compound	symmetry	system	theory	remark	result	experiment
BrFKRb	Pmmm, orthorhombic	at a pressure of 3 GPa	HSE06@PBE	-	calculated band gap 6.06 eV	-
Al₂AsP	R3m, rhombohedral	(0001) biaxial strain, ε = +1.5%	DFT-r2SCAN	-	calculated band gap 1.79 eV	-
NaYAsBr	P4/mmm	-3% biaxial strain in the (001) plane	CHGNet 0.3.0 (machine-learned potential)	-	E_strain 17.39 meV per atom; mean in-plane stress (negative in compression) -3.941 GPa	-
GaAl4P5	Cm	-	DFT-PBEsol	-	hole effective mass (harmonic mean over directions) 0.318 m0	-
Ti₂W₅	Fmmm, orthorhombic	under uniaxial strain of +2% in the [100] direction, other dimensions fixed	DFT-PBEsol	-	average nearest-neighbor distance ⟨dNN⟩ 2.732 angstrom; minimum distance from Ti to its nearest neighbors 2.749 angstrom; largest Ti–ligand distance in the first coordination shell 2.758 angstrom	-
CGeSiSn	P3m1, trigonal	[0001] axis strained uniaxially by +3.6%	MACE-MPA-0 (machine-learned potential)	-	volume 19.1 Å³ per atom	-
Li3Hg	Fm-3m	-	revPBE	-	density of electronic states g(E) within roughly 0.2 eV on either side of the Fermi level 0.389 states/eV per atom; average Fermi velocity 8.493 10⁵ m/s; GH 12.12 GPa; Young's modulus (Voigt–Reuss–Hill average) 32.41 GPa; second-order elastic constant C11 36.88 GPa; second-order elastic constant C12 31.28 GPa	-
CaLa₂Ti	P3̄m1, trigonal	-	PET-OMAD-S (machine-learned potential)	-	lowest optical phonon frequency at Γ (imaginary shown as negative) -42.59 cm⁻¹	-
HfN₃TiZr	P3m1, trigonal	-	MACE-MPA-0 (machine-learned potential)	-	volume 11.2 Å³ per atom	-
hcp Ru	P63/mmc	-2.4% biaxial strain in the (10-10) plane, other dimensions held	GFN1-xTB (tight binding)	without LO-TO splitting	highest Γ-point phonon frequency 262 cm⁻¹	-
FePt2Ni	P4/mmm	-	WC	-	E_form -0.15 eV/atom	-
ReSTe	F4̄3m, cubic	-	SevenNet-0 (machine-learned potential)	-	lowest optical phonon frequency at Γ (imaginary shown as negative) 59.53 cm⁻¹	-
O₅SbTa	I4mm, tetragonal	-	DFT-r2SCAN	doubtful	hole effective mass (harmonic mean over directions) 1.448 m0	-
indium monosulfide (InS)	-	2D slab	revPBE+D3(BJ)	-	E_vac − E_CBM 4.41 eV	-
CuCr2S2Te2	Cm	-	DFT-r2SCAN	-	density of electronic states g(E) within roughly 0.4 eV on either side of the Fermi level 0.267 states/eV per atom; degree of spin polarisation around EF 35.46 %; largest on-site spin moment 3.059 μB	-
Ba₂O₆SnTi	P4/mmm, tetragonal	(001) biaxial strain, ε = +1.5%	rigid-ion Morse (force field)	-	volume 13.7 Å³ per atom	-
GeO₄Si	P2₁/c, monoclinic	-	DFT-r2SCAN	-	me* 0.38 m0	-
O₄TeZr	Cmmm, orthorhombic	-	DFT-PBEsol	-	hole effective mass (harmonic mean over directions) 2.607 m0; GH 70.84 GPa; Young's modulus (Voigt–Reuss–Hill average) 187.8 GPa	-
AlSnSr	P6₃/mmc, hexagonal	-	DFT-PBEsol	-	E_form -0.48 eV/atom	-
CaH2	Fm-3m	-	r2SCAN+rVV10	without LO-TO splitting	highest Γ-point phonon frequency 980 cm⁻¹	-
Ag₃Br₆Y	Fm3̄m, cubic	-	DFT-PBEsol	-	E_form -0.65 eV/atom	-
AgNi₂Sn	Fm3̄m, cubic	(111) biaxial strain, ε = +0.8%	DFT-PBE	-	Fermi-level density of states 0.592 states/eV per atom; average Fermi velocity 6.009 10⁵ m/s; E_strain 1.355 meV per atom; mean in-plane stress (negative in compression) 1.896 GPa	-
Ba₃Sb	Fm3̄m, cubic	-	BLYP	without LO-TO splitting	highest Γ-point phonon frequency 73 cm⁻¹	-
post-perovskite calcium iridate	-	at a pressure of 16 GPa	DFT-PBEsol	doubtful	net magnetic moment μ 0.07 μ_B/atom	CaIrO3 (Cmcm) at ambient pressure: saturation moment per atom = 0.008 μB (polycrystal, 5 K, SQUID magnetometry)
MgO₂Zn	R3̄m, rhombohedral	under uniaxial strain of -3% in the [0001] direction, other dimensions fixed	DFT-PBEsol	-	calculated direct gap Eg,dir 3.152 eV	MgO2Zn (alloy, P63mc): band gap = 4.5 eV (film)
GeIrOs	P4/nmm, tetragonal	-	SevenNet-l3i5 (machine-learned potential)	-	volume 15.4 Å³ per atom	-
AsIn₆P₅	Pm, monoclinic	(001) biaxial strain, ε = +2%	DFT-HSE06	-	calculated direct gap Eg,dir 1.015 eV	-
IrCo3Si4	R3	+4.5% shear strain between [0001] and [1-100]	GFN1-xTB (tight binding)	-	E_strain 5.344 meV per atom; shearing stress (τ) 3.095 GPa	-
potassium lanthanum fluoride (KLaF₄)	P6̄m2, hexagonal	-	PBE+rVV10L	-	calculated direct gap Eg,dir 4.661 eV	-
Al₂NP	P6̄m2, hexagonal	-	DFT-PBEsol	doubtful: it includes the strain energy of another functional's geometry	E_form 0.19 eV/atom	-
Co₈Ge₇Mo₆Ni₈	Fm3̄m, cubic	-	DFT-PBE	-	E_form -0.12 eV/atom	-
KAuRe2O8	I-4	-	revPBE	doubtful: it includes the strain energy of another functional's geometry	E_form -1.26 eV/atom	-